First-principles data

Task: estimate the r2SCAN result for Na3Fe2N4 (space group P-1, triclinic).
Answer: compression modulus 55 GPa

Q: What does r2SCAN give for U4Be2C3 (space group R-3m, rhombohedral)?
A: The mean atomic volume is 13.1 Å3/atom.

Task: estimate the r2SCAN result for MgAg3Ga2 (space group Immm, orthorhombic) (spin-unpolarized).
Answer: mean atomic volume 17.2 Å3/atom

Task: estimate the r2SCAN+U result for VMo(BO3)2 (space group R-3, rhombohedral).
Answer: E_f -2.51 eV atom⁻¹

Q: What does r2SCAN give for Y2TaReN6 (space group Pc)?
A: The E_f is -1.18 eV atom⁻¹.

Task: estimate the r2SCAN+U result for K2Fe4UO10 (space group R3).
Answer: mean atomic volume 12.9 Å3/atom

Task: estimate the r2SCAN+U result for CaFe11O16 (space group Pm).
Answer: net magnetic moment μ 0.93 μB/atom

Q: What does r2SCAN+rVV10 give for MgAl2H8 (space group P-3m1)?
A: The E_f is -0.08 eV atom⁻¹.
Experimentally, it has a formation enthalpy of -70.6 kJ/mol, or -0.06652 eV/atom (powder, 298.15 K, calorimetry).

Task: estimate the r2SCAN+rVV10 result for RbFeF3 (space group R-3m, rhombohedral).
Answer: E_f -2.69 eV atom⁻¹

Q: What does HSE06 give for sphene (CaTiSiO5) (space group C2/c, monoclinic)?
A: The calculated minimum direct band gap is 4.78 eV.

Q: What does r2SCAN give for Sc3CdN (space group Pm-3m, cubic)?
A: The elastic shear modulus is 88 GPa and the modulus of elasticity is 209 GPa.

Task: estimate the r2SCAN+rVV10 result for KTa2O4Cl2F (space group I4/mmm, tetragonal).
Answer: compression modulus 56 GPa

Task: estimate the r2SCAN+rVV10 result for NaAgPb2F6 (space group R3, rhombohedral).
Answer: compression modulus 44 GPa

Task: estimate the r2SCAN result for LiMgPdP (space group F-43m, cubic).
Answer: ρ 4.75 g/cm3, formation energy with respect to competing phases 290 meV/atom, atomization energy per atom 3.19 eV atom⁻¹ and DOS(E_F) 0.31 per eV per atom

Q: What does r2SCAN+U give for CdVF6 (space group R-3, rhombohedral) (remark: the magnetic order is undecided)?
A: The largest local moment is 0.79 μB, the magnetization is 0.11 T and the E(lowest non-FM order) − E(FM) is 0.0 meV per magnetic atom.

Task: estimate the r2SCAN result for GaBO3 (space group P6_322, hexagonal).
Answer: calculated VBM–CBM gap 3.97 eV